Compound; Space group; Case; Method; Remark; Result; measured
TaNbO5; Pm, monoclinic; -; PBE; -; "shortest bond length from Nb to its first coordination sphere 1.875 Å; d_max from Nb to its first coordination shell 2.282 Å"; -
ordered GaSe0.75S0.25; P3m1, trigonal; -; B3LYP; -; calculated E_gap 2.1 eV; -
Sn5C4Ge; Imm2; -; LDA; -; V/N 17 Å^3/atom; -
B2PN; P-4m2, tetragonal; under biaxial strain of -1.6% in the (001) plane; PBE+D3; -; effective mass of electrons 0.27 m0; -
SnGe2SiO8; C2; -; PBE; -; harmonic mean of the directional hole effective masses 3.232 m0; -
ZrNi2; Fd-3m, cubic; at 1.5 GPa; PBEsol; -; density of states N(E) averaged over approximately E_F ± 0.2 eV 1.019 states/eV per atom; -
CoCu; Pmmn, orthorhombic; -; EAM (force field); -; bulk modulus B_0 135 GPa; -
Cs2GeSe3; C2/m, monoclinic; -; LDA; -; calculated E_gap 1.5 eV; -
CaCd5O6; P-62m; -; MACE-MPA-0 (machine-learned potential); without LO-TO splitting; highest phonon wavenumber at q = 0 (without LO–TO splitting) 409 cm^-1; -
As2RuFeO6; R3m, rhombohedral; -; PET-OMat-S (machine-learned potential); without LO-TO splitting; highest phonon wavenumber at q = 0 (without LO–TO splitting) 734 cm^-1; -
ordered Hg0.5Zn0.5S; P3m1, trigonal; -; r2SCAN; -; calculated E_g (direct) 0.618 eV; -
V3NbC4; P4/mmm; -; PBE; -; V/N 10 Å^3/atom; -
manganese distannide (MnSn2); I4/mcm, tetragonal; under biaxial strain of -2.25% in the (100) plane; WC; -; "density of states N(E) averaged over approximately E_F ± 0.2 eV 0.530 states/eV per atom; spin polarization near the Fermi level -32.64 %; maximum atom-resolved spin moment 2.210 μB"; unstrained MnSn2 (CuAl2 (C16) type, I4/mcm): ordered moment = 2.36 μB (for Mn, 77 K, neutron diffraction)
In3NPAs; Imm2, orthorhombic; -; PET-MAD-S 1.6 (machine-learned potential); -; lowest optical phonon frequency at Γ (imaginary shown as negative) 51.63 cm^-1; -
M'-type yttrium orthotantalate; -; under biaxial strain of -0.8% in the (001) plane; PET-MAD-S 1.6+D3(BJ) (machine-learned potential); -; V/N 12 Å^3/atom; unstrained YTaO4 (P2/c): volume = 12.25 Å³/atom (diffraction)
ordered In0.5Al0.5N; P3m1, trigonal; at 3 GPa; PET-OMat-S (machine-learned potential); without LO-TO splitting; highest phonon wavenumber at q = 0 (without LO–TO splitting) 713 cm^-1; -
BaLa2HfO6; R32, rhombohedral; -; MACE-MPA-0 (machine-learned potential); -; V/N 18 Å^3/atom; -
Cd2Zn3Se4Te; Imm2, orthorhombic; under biaxial strain of +1.5% in the (001) plane; PBE; doubtful; harmonic mean of the directional hole effective masses 0.178 m0; -
rutile SnO2; P42/mnm; at 8 GPa; PBE+D3(BJ); -; "lattice parameter a 4.719 Å; unit cell dimension c 3.211 Å; density 7.000 g cm⁻³; ⟨d_NN⟩ 2.040 Å; ⟨d⟩ from the Sn site to its 6 NNs 2.056 Å"; "SnO2 (P42/mnm) at ambient pressure: density = 6.99 g/cm³; SnO2 (rutile, P42/mnm) at ambient pressure: a = 4.74, c = 3.188 Å"
Pd2Co3; R-3m, rhombohedral; -; PBE; -; magnetic moment 1.2 μB/atom; -
Ga2NP; P3m1, trigonal; under biaxial strain of -1% in the (0001) plane; PBE; -; "density of states N(E) averaged over approximately E_F ± 0.2 eV 0.089 states/eV per atom; total energy per atom referenced to zero strain 2.269 meV atom⁻¹; half-trace of the in-plane stress tensor (compression negative) -2.209 GPa"; -
Al6Sb5As; Pm, monoclinic; uniaxial strain ∥ [100]: -1.5%; PBEsol; -; V/N 28 Å^3/atom; -
chromium(III) nitride (CrN); I4/mmm, tetragonal; under biaxial strain of -1.2% in the (001) plane; PBE; -; "density of states N(E) averaged over approximately E_F ± 0.4 eV 0.527 states/eV per atom; maximum atom-resolved spin moment 2.341 μB; total energy per atom referenced to zero strain 5.868 meV atom⁻¹; half-trace of the in-plane stress tensor (compression negative) -8.425 GPa"; unstrained CrN (phase not stated): ordered moment = 2.36 μB (for Cr, 4.2 K, low-temperature distorted phase, neutron diffraction)
HfZrTiSiO8; I-4m2, tetragonal; under biaxial strain of +2% in the (110) plane; PBE; -; effective mass of electrons 1.71 m0; -